First-principles data

- ScAg4Sn (space group F-43m): DFT-r2SCAN heat of formation -0.07 eV/atom
- Fe₅Si (space group P3̄m1): PET-OMat-S (machine-learned potential) volume 11.1 Å³ per atom
- CoPt₄Cu₃ (space group I4/mmm): DFT-PBEsol a 3.854 angstrom, lattice constant c 14.23 angstrom, volumetric mass density 16.18 g cm⁻³, average nearest-neighbour interatomic distance 2.615 angstrom
- BiMoN₃ (space group Ama2): DFT-PBEsol (remark: doubtful: two programs disagree under PBEsol) real part of the complex refractive index at 589 nm 4.183
- W2RuCo5 (space group Amm2): DFT-r2SCAN (remark: doubtful: a missing or small moment may come from starting with too little spin, or none) heat of formation 0.10 eV/atom
- Hf₂TlC MAX phase, +3% uniaxial strain along [0001]: HSE12s DOS within ~0.2 eV of EF 0.180 states/eV per atom
- scheelite calcium wolframate, +3% uniaxial strain along [001]: DFT-r2SCAN theoretical energy band gap 4.52 eV
- Co₅Fe₃ (space group Cmmm): DFT-HSE06 magnetization M 2.33 Bohr magnetons per atom
- C₁₀H₇N₃ (space group P1̄): rVV10 (remark: doubtful: the cell isn't fully relaxed) volume 10.1 Å³ per atom [expt.: volume 10.56 Å³/atom (293 K, diffraction)]
- NbWMoSe₆ (space group P3m1): rVV10 heat of formation -0.61 eV/atom
- ZnAl2SnN4 (space group Pm), Pm order with 46% unlike pairs: DFT-PBEsol theoretical energy band gap 0.79 eV
- NbRuMo6 (space group P4/mmm): PET-OMat-S (machine-learned potential) volume 15.9 Å³ per atom
- Ti₂FeRuCo₂Al₂ (space group P4̄m2): DFT-r2SCAN VRH shear modulus G 142.0 GPa, Young's modulus (Voigt–Reuss–Hill average) 348.0 GPa, elastic stiffness coefficient c11 398.6 GPa, elastic stiffness coefficient c12 118.3 GPa, elastic stiffness coefficient c13 115.6 GPa
- CuCoF₄ (space group Immm): MGGAC magnetization M 0.17 Bohr magnetons per atom
- C₅H₈Cl₈V₂O₅ (space group P2₁/c): r2SCAN+D3(BJ)-ATM heat of formation -0.93 eV/atom
- ZrRhGa (space group P6̄m2): DFT-HSE06 theoretical energy band gap 0.00 eV
- As₂S₂Se (space group R3̄m), +0.75% biaxial strain in the (0001) plane: rev-vdW-DF2 energy relative to the unstrained structure 0.916 meV atom⁻¹, mean in-plane normal stress in the tension-positive convention 0.940 GPa
- Co₃Ga₂In₂ (space group R3̄m), -1.5% biaxial strain in the (10-10) plane: DFT-PBEsol theoretical energy band gap 0.00 eV
- SrCaO₂ (space group P3̄m1): MACE-MPA-0 (machine-learned potential) heat of formation -2.85 eV/atom
- La₂NiAl₄Si₂ (space group I4/mmm): DFT-r2SCAN theoretical energy band gap 0.00 eV
- K₂Cd (space group P6/mmm): DFT-r2SCAN volumetric mass density 2.477 g cm⁻³, average nearest-neighbour interatomic distance 3.664 angstrom, a 6.276 angstrom, lattice constant c 3.746 angstrom, average of the 14 shortest interatomic distances from the Cd site 4.031 angstrom
- FePd2Au (space group P4/mmm), spins up-up-down: PBEsol+SOC DOS within ~0.4 eV of EF 0.849 states/eV per atom, maximum atom-resolved spin moment 3.030 Bohr magnetons, magnitude of the largest atomic orbital magnetic moment 0.065 Bohr magnetons, energy referenced to the calculation started from parallel spins 92.65 meV per Fe atom
- TaNb₂Mo₈ (space group C2/m), -1% biaxial strain in the (001) plane: DFT-r2SCAN a 13.03 angstrom, unit-cell parameter b 4.456 angstrom, lattice constant c 7.010 angstrom, volumetric mass density 10.66 g cm⁻³, average nearest-neighbour interatomic distance 2.704 angstrom, minimum first-shell coordination distance d_min of Nb 2.734 angstrom
- Mg3BN3 (space group P4/mmm): WC volume 10.9 Å³ per atom [expt.: Mg3BN3 (P63/mmc): volume 12.46 Å³/atom (diffraction)]